First-principles data

| compound | space group | method | remark | result | measured |
|---|---|---|---|---|---|
| SnGeSi22 | P1 | PET-OMAD-S (machine-learned potential) | - | polycrystalline shear modulus in the Voigt-Reuss-Hill approximation 46.67 GPa; Young's modulus (Voigt–Reuss–Hill average) 118.0 GPa; Γ-point frequency of the computational cell's topmost phonon branch 498.4 cm⁻¹; ΔH_mix relative to GeSi11 (Cm) and SnSi11 (Cm) 0.546 meV/atom; Poisson's ratio (Hill) 0.265; Vickers hardness (empirical model) 7.047 GPa | - |
| MgCdZn2SeS3 | Cm | PET-OMat-S (machine-learned potential) | - | polycrystalline shear modulus in the Voigt-Reuss-Hill approximation 22.99 GPa; Young's modulus (Voigt–Reuss–Hill average) 60.77 GPa; Γ-point frequency of the computational cell's topmost phonon branch 336.9 cm⁻¹; ΔH_mix relative to MgCdZn2Se4 (Cm) and MgCdZn2S4 (Cm) 7.831 meV/atom | - |
| magnesium cadmium zinc oxide (Mg2CdZnO4) | P4mm | MACE-MPA-0 (machine-learned potential) | - | polycrystalline shear modulus in the Voigt-Reuss-Hill approximation 47.79 GPa; Young's modulus (Voigt–Reuss–Hill average) 126.6 GPa; single-crystal elastic constant C11 267.8 GPa; single-crystal elastic constant C12 79.54 GPa; single-crystal elastic constant C13 109.6 GPa; single-crystal elastic constant C33 103.8 GPa | - |
| LuSc7Te | P-6 | SevenNet-0 (machine-learned potential) | - | polycrystalline shear modulus in the Voigt-Reuss-Hill approximation 13.67 GPa; Young's modulus (Voigt–Reuss–Hill average) 38.24 GPa; Γ-point frequency of the computational cell's topmost phonon branch 189.9 cm⁻¹; ΔH_mix relative to Lu8Te (P-62m) and Sc8Te (P-62m) 7.872 meV/atom; Poisson's ratio (Hill) 0.398; longitudinal acoustic velocity (polycrystalline average) 4.214 km/s | - |
| ordered CdSe0.5S0.5 | P-4m2 | PET-OMAD-S+D3(BJ) (machine-learned potential) | - | polycrystalline shear modulus in the Voigt-Reuss-Hill approximation 13.96 GPa; Young's modulus (Voigt–Reuss–Hill average) 38.90 GPa; ΔH_mix relative to CdSe (F-43m) and CdS (F-43m) 4.604 meV/atom; Poisson's ratio (Hill) 0.393; longitudinal acoustic velocity (polycrystalline average) 3.817 km/s; S-wave velocity of the polycrystalline material 1.601 km/s | - |
| ordered InP0.8As0.2 | R3m | GFN1-xTB (tight binding) | - | polycrystalline shear modulus in the Voigt-Reuss-Hill approximation 22.42 GPa; Young's modulus (Voigt–Reuss–Hill average) 60.27 GPa; single-crystal elastic constant C11 99.11 GPa; single-crystal elastic constant C12 49.77 GPa; single-crystal elastic constant C13 44.40 GPa; single-crystal elastic constant C33 105.2 GPa | - |
| magnesium zinc cadmium sulfide (Mg3Zn4CdS8) | Pm | PET-OMAD-S+D3(BJ) (machine-learned potential) | - | polycrystalline shear modulus in the Voigt-Reuss-Hill approximation 21.76 GPa; Young's modulus (Voigt–Reuss–Hill average) 59.10 GPa; Γ-point frequency of the computational cell's topmost phonon branch 405.2 cm⁻¹; ΔH_mix relative to Mg3Zn5S8 (Pm) and Mg3Cd5S8 (Pm) 4.415 meV/atom; Poisson's ratio (Hill) 0.358; longitudinal acoustic velocity (polycrystalline average) 5.258 km/s | - |
| intermetallic NiPtCd2Al8 | P2/m | PET-OMat-S (machine-learned potential) | - | polycrystalline shear modulus in the Voigt-Reuss-Hill approximation 28.38 GPa; Young's modulus (Voigt–Reuss–Hill average) 76.11 GPa; Γ-point frequency of the computational cell's topmost phonon branch 322.1 cm⁻¹; ΔH_mix relative to PtCdAl4 (R-3m) and NiCdAl4 (R-3m) 4.330 meV/atom; Poisson's ratio (Hill) 0.341; longitudinal acoustic velocity (polycrystalline average) 4.775 km/s | - |
| ordered Ge1.5Si1.5N4 | Cc | PET-OMat-S+D3(BJ) (machine-learned potential) | - | polycrystalline shear modulus in the Voigt-Reuss-Hill approximation 107.7 GPa; Young's modulus (Voigt–Reuss–Hill average) 272.6 GPa | - |
| SbAs3P4 | P1 | PBE+D3(BJ) | doubtful | polycrystalline shear modulus in the Voigt-Reuss-Hill approximation 26.30 GPa; Young's modulus (Voigt–Reuss–Hill average) 64.77 GPa; Poisson's ratio (Hill) 0.231 | - |
| β-germanium nitride | - | GGA-PBEsol | - | polycrystalline shear modulus in the Voigt-Reuss-Hill approximation 79.68 GPa; Young's modulus (Voigt–Reuss–Hill average) 209.3 GPa; single-crystal elastic constant C11 295.2 GPa; single-crystal elastic constant C12 155.6 GPa; single-crystal elastic constant C13 94.11 GPa; single-crystal elastic constant C33 407.8 GPa | Ge3N4 (Fd-3m): shear modulus = 188 GPa (laser ultrasonics) |
| Ta3Ge2Si4 | C2 | MACE-MPA-0 (machine-learned potential) | - | polycrystalline shear modulus in the Voigt-Reuss-Hill approximation 141.7 GPa; Young's modulus (Voigt–Reuss–Hill average) 350.7 GPa; Poisson's ratio (Hill) 0.238; longitudinal acoustic velocity (polycrystalline average) 6.458 km/s; S-wave velocity of the polycrystalline material 3.789 km/s; Debye temperature from elastic constants 507.5 K | - |
| Sc3CuS3Te2 | P-62m | MACE-MPA-0 (machine-learned potential) | - | polycrystalline shear modulus in the Voigt-Reuss-Hill approximation 4.33 GPa; Young's modulus (Voigt–Reuss–Hill average) 12.53 GPa; single-crystal elastic constant C11 53.02 GPa; single-crystal elastic constant C12 44.68 GPa; single-crystal elastic constant C13 31.01 GPa; single-crystal elastic constant C33 41.27 GPa | - |
| ordered Cd0.5Zn0.5O | P-4m2 | GGA-PBEsol | doubtful | polycrystalline shear modulus in the Voigt-Reuss-Hill approximation 24.72 GPa; Young's modulus (Voigt–Reuss–Hill average) 69.52 GPa; single-crystal elastic constant C11 169.5 GPa; single-crystal elastic constant C12 78.60 GPa; single-crystal elastic constant C13 116.7 GPa; single-crystal elastic constant C33 149.7 GPa | - |
| indium gallium aluminum arsenide (InGa2Al2As5) | Cm | PET-MAD-S 1.6 (machine-learned potential) | - | polycrystalline shear modulus in the Voigt-Reuss-Hill approximation 37.06 GPa; Young's modulus (Voigt–Reuss–Hill average) 93.13 GPa; Poisson's ratio (Hill) 0.257; Vickers hardness (empirical model) 5.596 GPa; longitudinal acoustic velocity (polycrystalline average) 4.883 km/s; S-wave velocity of the polycrystalline material 2.794 km/s | - |
| Si4Ge3C | P-43m | PET-OMat-S (machine-learned potential) | - | polycrystalline shear modulus in the Voigt-Reuss-Hill approximation 50.61 GPa; Young's modulus (Voigt–Reuss–Hill average) 128.1 GPa; ΔH_mix relative to SiGe (F-43m) and SiC (F-43m) 251.9 meV/atom; Poisson's ratio (Hill) 0.266; Vickers hardness (empirical model) 7.642 GPa; longitudinal acoustic velocity (polycrystalline average) 6.415 km/s | - |
| TiVMnFe | P4mm | PET-OMat-S (machine-learned potential) | - | polycrystalline shear modulus in the Voigt-Reuss-Hill approximation 95.26 GPa; Young's modulus (Voigt–Reuss–Hill average) 246.4 GPa; single-crystal elastic constant C11 392.5 GPa; single-crystal elastic constant C12 107.2 GPa; single-crystal elastic constant C13 101.5 GPa; single-crystal elastic constant C33 384.8 GPa | - |
| gallium aluminum indium oxide (Ga2AlInO6) | R3 | SevenNet-l3i5 (machine-learned potential) | - | polycrystalline shear modulus in the Voigt-Reuss-Hill approximation 84.52 GPa; Young's modulus (Voigt–Reuss–Hill average) 220.3 GPa; Γ-point frequency of the computational cell's topmost phonon branch 656.3 cm⁻¹; ΔH_mix relative to GaAlO3 (R32) and GaInO3 (R32) 7.967 meV/atom; Poisson's ratio (Hill) 0.303; longitudinal acoustic velocity (polycrystalline average) 7.054 km/s | - |
| KAgLi2Ta2Nb2O12 | R3 | MACE-MPA-0 (machine-learned potential) | - | polycrystalline shear modulus in the Voigt-Reuss-Hill approximation 33.01 GPa; Young's modulus (Voigt–Reuss–Hill average) 85.97 GPa; single-crystal elastic constant C11 140.3 GPa; single-crystal elastic constant C12 27.01 GPa; single-crystal elastic constant C13 36.99 GPa; single-crystal elastic constant C33 174.3 GPa | - |
| magnesium zirconium oxide (MgZr2O5) | Cmcm | rigid-ion Morse (force field) | - | polycrystalline shear modulus in the Voigt-Reuss-Hill approximation 68.69 GPa; Young's modulus (Voigt–Reuss–Hill average) 180.5 GPa | - |
| Sr3Sc2S6 | I4/mmm | PET-MAD-S 1.6 (machine-learned potential) | - | polycrystalline shear modulus in the Voigt-Reuss-Hill approximation 21.71 GPa; Young's modulus (Voigt–Reuss–Hill average) 57.34 GPa; single-crystal elastic constant C11 85.08 GPa; single-crystal elastic constant C12 49.10 GPa; single-crystal elastic constant C13 28.68 GPa; single-crystal elastic constant C33 96.52 GPa | - |
| Mg3ZnSe2S2 | P4/mmm | GGA-PBEsol | - | polycrystalline shear modulus in the Voigt-Reuss-Hill approximation 48.44 GPa; Young's modulus (Voigt–Reuss–Hill average) 119.8 GPa | - |
| ordered Cd0.5Zn0.5Te | Cm | SevenNet-0+D3(BJ) (machine-learned potential) | - | polycrystalline shear modulus in the Voigt-Reuss-Hill approximation 11.12 GPa; Young's modulus (Voigt–Reuss–Hill average) 30.76 GPa; Poisson's ratio (Hill) 0.383; longitudinal acoustic velocity (polycrystalline average) 3.191 km/s; S-wave velocity of the polycrystalline material 1.390 km/s; Debye temperature from elastic constants 148.4 K | - |
| SnBiSbTe4 | R3m | DFT-LDA | - | polycrystalline shear modulus in the Voigt-Reuss-Hill approximation 26.75 GPa; Young's modulus (Voigt–Reuss–Hill average) 66.13 GPa; single-crystal elastic constant C11 85.14 GPa; single-crystal elastic constant C12 20.85 GPa; single-crystal elastic constant C13 29.09 GPa | - |
| Nowotny–Juza lithium zinc arsenide | - | GGA-PBE | - | polycrystalline shear modulus in the Voigt-Reuss-Hill approximation 40.31 GPa; Young's modulus (Voigt–Reuss–Hill average) 96.87 GPa; single-crystal elastic constant C11 101.0 GPa; single-crystal elastic constant C12 30.63 GPa; single-crystal elastic constant C44 44.14 GPa; Poisson's ratio (Hill) 0.202 | - |
| ruthenium palladium silicide (RuPdSi4) | R-3m | PET-OMat-S (machine-learned potential) | - | polycrystalline shear modulus in the Voigt-Reuss-Hill approximation 17.39 GPa; Young's modulus (Voigt–Reuss–Hill average) 50.19 GPa; single-crystal elastic constant C11 168.1 GPa; single-crystal elastic constant C12 136.5 GPa; single-crystal elastic constant C13 132.4 GPa; single-crystal elastic constant C33 179.5 GPa | - |
| Si7GeC3Sn3 | Cm | PET-MAD-S 1.6 (machine-learned potential) | - | polycrystalline shear modulus in the Voigt-Reuss-Hill approximation 50.46 GPa; Young's modulus (Voigt–Reuss–Hill average) 127.1 GPa; Γ-point frequency of the computational cell's topmost phonon branch 792.4 cm⁻¹; Poisson's ratio (Hill) 0.259; longitudinal acoustic velocity (polycrystalline average) 5.984 km/s; S-wave velocity of the polycrystalline material 3.411 km/s | - |
| MnFeAl2Sn2 | P-4m2 | PET-OMat-S (machine-learned potential) | - | polycrystalline shear modulus in the Voigt-Reuss-Hill approximation 41.90 GPa; Young's modulus (Voigt–Reuss–Hill average) 106.6 GPa; single-crystal elastic constant C11 144.9 GPa; single-crystal elastic constant C12 55.67 GPa; single-crystal elastic constant C13 34.31 GPa; single-crystal elastic constant C33 163.5 GPa | - |
| scandium indium gallium nitride (Sc3In2GaN6) | R3 | GGA-PBE | - | polycrystalline shear modulus in the Voigt-Reuss-Hill approximation 52.16 GPa; Young's modulus (Voigt–Reuss–Hill average) 138.5 GPa; Γ-point frequency of the computational cell's topmost phonon branch 599.2 cm⁻¹; ΔH_mix relative to ScInN2 (P3m1) and ScGaN2 (P3m1) -7.052 meV/atom; Poisson's ratio (Hill) 0.328; longitudinal acoustic velocity (polycrystalline average) 6.413 km/s | - |
| Zn2PBr | R3m | PET-OMAD-S+D3(BJ) (machine-learned potential) | - | polycrystalline shear modulus in the Voigt-Reuss-Hill approximation 17.75 GPa; Young's modulus (Voigt–Reuss–Hill average) 46.90 GPa; single-crystal elastic constant C11 106.8 GPa; single-crystal elastic constant C12 52.44 GPa; single-crystal elastic constant C13 14.62 GPa; single-crystal elastic constant C33 54.80 GPa | - |
| intermetallic Ti2TaCo9 | P4/mmm | PET-OMat-S (machine-learned potential) | - | polycrystalline shear modulus in the Voigt-Reuss-Hill approximation 96.65 GPa; Young's modulus (Voigt–Reuss–Hill average) 248.8 GPa; single-crystal elastic constant C11 262.9 GPa; single-crystal elastic constant C12 160.8 GPa; single-crystal elastic constant C13 160.6 GPa; single-crystal elastic constant C33 260.6 GPa | - |
| InGa2AlSb2As2 | Cm | GGA-PBE | doubtful | polycrystalline shear modulus in the Voigt-Reuss-Hill approximation 28.78 GPa; Young's modulus (Voigt–Reuss–Hill average) 72.34 GPa; Poisson's ratio (Hill) 0.257; Vickers hardness (empirical model) 4.345 GPa; longitudinal acoustic velocity (polycrystalline average) 4.215 km/s; S-wave velocity of the polycrystalline material 2.411 km/s | - |